DFT results

Q: What does DFT-PBEsol give for chalcopyrite copper gallium diselenide?
A: The lattice constant a is 5.570 Å and the c lattice constant is 11.073 Å.
Experimentally, it has a = 5.618, c = 11.01 Å (chalcopyrite, 298 K).

Q: What does DFT (r2SCAN) give for BaSnS2 [P21/c]?
A: The lattice constant a is 6.141 Å, the b-axis lattice constant is 12.322 Å, the c lattice constant is 6.311 Å and the lattice angle β is 96.35 degrees.
When it is measured, a = 6.092, b = 12.162, c = 6.246 Å (monoclinic, P21/c setting, powder XRD, on the paper's own axes).

Task: estimate the RPBE result for L12 LuPt3.
Answer: lattice constant a 4.115 Å
Experimentally, it has a = 4.027 Å (diffraction).

Task: estimate the DFT (LDA) result for NaCl-type ytterbium phosphide.
Answer: lattice constant a 5.450 Å
In experiments on it, a = 5.555 Å (NaCl type).